First-principles data

[r2SCAN+rVV10] Hg1 Pb1 S2 (space group Amm2), at a pressure of 4 GPa: average volume per atom = 21.9 Å^3/atom
[PET-OMat-S (machine-learned potential)] Gd2 Ni1 Zn3 (space group Pmm2), uniaxially strained by +1.5% along [010]: average volume per atom = 20.1 Å^3/atom
[MACE-MPA-0 (machine-learned potential)] Co2 Er1 Zr1 (space group Fm3̄m), +1.5% isotropic strain within the (110) plane: average volume per atom = 17.4 Å^3/atom
[r2SCAN meta-GGA] Co1 Pd3 (space group R3̄m), at a pressure of 5 GPa: average volume per atom = 13.7 Å^3/atom
[PET-OMat-S (machine-learned potential)] W (space group Im3̄m), uniaxially strained by -2.25% along [111]: average volume per atom = 16.0 Å^3/atom [experimental value: unstrained W (Im-3m): volume 15.85 Å³/atom (diffraction)]
[MACE-MPA-0 (machine-learned potential)] Mn1 V7 (space group I4/mmm): average volume per atom = 12.9 Å^3/atom
[r2SCAN+rVV10] C₄H₁₂Cl₂CoN₂₀ (space group P4nc), at a pressure of 16 GPa: average volume per atom = 7.5 Å^3/atom [experimental value: C4H12Cl2CoN20 (P4nc) at ambient pressure: volume 10.23 Å³/atom (153 K, diffraction)]
[HSE06 hybrid DFT] Cu1 Ni7 Pt1 Ru3 (space group Pmmm): average volume per atom = 11.7 Å^3/atom
[DFT (PBEsol)] Sc2PtCoGa4 (space group Amm2): average volume per atom = 16.0 Å^3/atom
[GFN1-xTB (tight binding)] In5GaP6 (space group P3m1): average volume per atom = 25.8 Å^3/atom
[HISS] Ag2 Al6 Mo1 Ni1 (space group Amm2), at a pressure of 9 GPa: average volume per atom = 14.0 Å^3/atom
[DFT (PBEsol)] BaLaNO (space group R3m): average volume per atom = 19.4 Å^3/atom
[r2SCAN meta-GGA] Ir1 Sn2 (space group Fm3̄m), +1.6% isotropic strain within the (001) plane: average volume per atom = 21.9 Å^3/atom [experimental value: unstrained Ir1 Sn2 (Fm-3m): volume 21.22 Å³/atom (diffraction)]
[PET-OMat-S (machine-learned potential)] Ca2Rh (space group Pnma): average volume per atom = 25.6 Å^3/atom
[HSE12s] B6 Ca1 Cr1 V1 (space group Imm2), -1.6% isotropic strain within the (001) plane: average volume per atom = 9.0 Å^3/atom
[SCAN+rVV10] Ag2 S8 Ti1 Y2 Zr1 (space group C2/m): average volume per atom = 22.5 Å^3/atom
[HSEsol] C1 N5 Nb1 Ti1 W4 (space group Pm): average volume per atom = 9.9 Å^3/atom
[r2SCAN meta-GGA] zinc-blende CdS (space group F4̄3m): average volume per atom = 25.5 Å^3/atom [experimental value: volume 24.81 Å³/atom (diffraction)]
[DFT (PBEsol)] Cd1 P4 Se1 Tl4 (space group R3m), uniaxially strained by +1.2% along [11̄00]: average volume per atom = 27.5 Å^3/atom
[r2SCAN meta-GGA] Hg2 Mg1 S3 (space group Cc): average volume per atom = 24.9 Å^3/atom
[HSE06 hybrid DFT] MgSiO₃ post-perovskite (space group Cmcm): average volume per atom = 8.1 Å^3/atom [experimental value: MgSiO3 (Pbca): volume 10.42 Å³/atom (diffraction)]
[HSE06 hybrid DFT] Br3 K1 Pb1 (space group R3̄c): average volume per atom = 38.8 Å^3/atom
[DFT-LDA] Mo2 Se4 Te2 W1 (space group P6̄m2): average volume per atom = 21.9 Å^3/atom
[r2SCAN meta-GGA] Hf1 Mn2 O9 Pb3 (space group P3̄m1): average volume per atom = 12.1 Å^3/atom